(010) AlGaS$_2$Se surface (space group Cm, #8), t$_{film}$ = 9.3 Å by DFT-PBEsol (remark: doubtful: the cells may differ in a second way, such as a distortion that only some of them made, so their differences needn't come from the stated change) => EA 4.1 eV
Ta2NbV3Ge4 (space group Amm2) by DFT-PBEsol => near-Fermi-level density of states (DOS, window half-width ≈ 0.4 eV) 0.754 states/eV per atom, mixing enthalpy with respect to P4/mbm TaNb$_2$Ge$_2$ and P4/mbm TaV$_2$Ge$_2$ 14.22 meV atom⁻¹
MgSrCs$_2$Br$_6$ (space group Fm$\bar{3}$m, #225) by DFT-HSE06 => E$_{form}$ -2.0 eV per atom
Ti2CuH2 (space group I4/mmm), (100) surface, 7.8 Å film by DFT-r2SCAN => γ$_{surf}$ 1.9 J m-2
ordered Mg$_{0.75}$Zn$_{0.25}$Pt (space group C2/m, #12), Hg at the Zn position, 1 out of 4 by rev-vdW-DF2 (remark: doubtful: it includes the strain energy of another functional's geometry) => ΔE$_{sub}$ 1.3 eV
Ag$_3$MnSe$_4$ (space group I$\bar{4}$2m, #121), Mo at the Mn position, 1 out of 4 by DFT-r2SCAN => near-Fermi-level density of states (DOS, window half-width ≈ 0.4 eV) 0.489 states/eV per atom, spin polarization near the Fermi level 42.78 %, total magnetic moment per cell 7.201 μ_B, highest spin moment of any atom 3.622 μ_B
wurtzite GaAs (space group P63mc), In substituting for Ga, 1 in 18 by DFT-r2SCAN => unit cell dimension a 4.011 angstrom, c-axis lattice parameter 6.615 angstrom, mean distance between the dopant and its 4 nearest neighbours 2.596 angstrom, relative change in volume per atom 1.317 %
AlSc$_2$N$_3$ (space group I4/mmm, #139) by DFT-r2SCAN => bulk modulus B 219 GPa
TiTa$_2$HfO$_8$ (space group Cm, #8), P at the O position (site 4 of 8), 1 out of 24 by DFT-PBEsol => near-Fermi-level density of states (DOS, window half-width ≈ 0.4 eV) 0.263 states/eV per atom
CoCu2Al3 (space group P3m1), (11-20) surface, 6.8 Å film by vdW-DF-cx => WF 4.1 eV
(11$\bar{2}$0) Ni$_4$MgP$_2$ surface (space group R$\bar{3}$m, #166), t$_{film}$ = 3.8 Å by DFT-HSE06 => near-Fermi-level density of states (DOS, window half-width ≈ 0.2 eV) 0.372 states/eV per atom
(110) Ir$_5$TiSc$_4$ surface (space group P4/mmm, #123), t$_{film}$ = 4.4 Å by HSEsol => WF 4.1 eV
IrNb$_2$HfO$_8$ (space group Cmmm, #65) by DFT-PBEsol => near-Fermi-level density of states (DOS, window half-width ≈ 0.4 eV) 0.145 states/eV per atom, shear modulus (VRH average) 94.51 GPa, Hill Young's modulus E$_H$ 251.8 GPa, ν (Hill average) 0.332, speed of sound (longitudinal, polycrystalline) 6.799 km/s, v$_t$ (polycrystal) 3.406 km/s
RhTa, (001)-oriented film, ~11 Å thick ({0001} of the parent hexagonal lattice), outermost Rh replaced by Ir by DFT (LDA) (remark: doubtful: the cells may differ in a second way, such as a distortion that only some of them made, so their differences needn't come from the stated change) => near-Fermi-level density of states (DOS, window half-width ≈ 0.2 eV) 0.687 states/eV per atom
Al4GaNP4 (space group Imm2) by PET-MAD-S 1.6 (machine-learned potential) => bulk modulus B 91 GPa
(10$\bar{1}$1) ThNa$_2$As$_2$ surface (space group P$\bar{3}$m1, #164), t$_{film}$ = 13.7 Å by DFT-PBEsol => γ$_{surf}$ 1.4 J m-2
(010) Sc$_5$SeS$_5$ surface (space group P$\bar{1}$, #2), t$_{film}$ = 10.9 Å by WC => near-Fermi-level density of states (DOS, window half-width ≈ 0.2 eV) 0.492 states/eV per atom
(110) Rh$_4$MnHf$_5$ surface (space group P4/mmm, #123), t$_{film}$ = 9.0 Å by r²SCAN+rVV10 => WF 4.1 eV
L12 GaFe$_3$ by OFR2 => near-Fermi-level density of states (DOS, window half-width ≈ 0.4 eV) 0.552 states/eV per atom, spin polarization near the Fermi level -24.05 %, highest spin moment of any atom 2.395 μ_B [experiment: GaFe3 (Fm-3m): ordered moment = 2.5 μB (for Fe)]
GeCu2O4 (space group C2/c), Au substituting for Cu, 1 in 8 by DFT-r2SCAN => ΔE$_{sub}$ 2.6 eV
Al$_3$Pd (space group P2$_1$/m, #11) by DFT-PBEsol => unit cell dimension a 3.237 angstrom, lattice parameter b 8.250 angstrom, c-axis lattice parameter 4.930 angstrom
NiRu$_2$B$_2$ (space group P4/mbm, #127), Pt at the Ni position, 1 out of 8 by DFT-PBEsol => ΔE$_{sub}$ 1.0 eV
(110) GaMoTa$_2$ surface (space group P4/mmm, #123), t$_{film}$ = 7.0 Å by rMS-RPBEl => WF 4.8 eV
YInO$_3$ (yttrium indium oxide) (space group Pnma, #62) by r²SCAN+D3(BJ) => atomic volume 13 Å^3/atom [experiment: YInO3 (P63cm): volume = 13.86 Å³/atom (diffraction)]
PtCo$_2$Rh, (100)-oriented film, ca. 7 Å thick, outermost cobalt exchanged for ruthenium by DFT-PBEsol => theoretical bandgap energy 0.0 eV
ordered In$_{0.4}$Al$_{0.6}$N (space group I$\bar{4}$m2, #119) by DFT-r2SCAN => unit cell dimension a 3.254 angstrom, c-axis lattice parameter 23.21 angstrom
Al$_3$Ga$_3$P$_4$As$_2$ (space group Pm, #6), neutral Ga vacancy (next to 4 P), relative to the pure elements, supercell of 24 atoms by DFT-PBEsol => defect formation enthalpy ΔH$_f$ 4.3 eV
Al3As2Sb (space group P63mc), (10-10) surface, 10.7 Å film by DFT-r2SCAN => γ$_{surf}$ 0.6 J m-2
(001) Ta$_4$SiSe$_8$ surface (space group F$\bar{4}$3m, #216), t$_{film}$ = 5.2 Å by DFT (LDA) => WF 4.8 eV
ZrTeS$_4$ (space group P2/m, #10), free-standing 2D crystal, 4-layer-thick film by r²SCAN+rVV10 => cleavage energy 0.3 J m-2
BaRuO3 (space group Imma) by MS-PBEl (remark: doubtful: it includes the strain energy of another functional's geometry) => E$_{form}$ -1.7 eV per atom
WCu4Al3, (110) film, about 8 Å thick, with Ir for the outermost Al by rev-vdW-DF2 => near-Fermi-level density of states (DOS, window half-width ≈ 0.2 eV) 0.561 states/eV per atom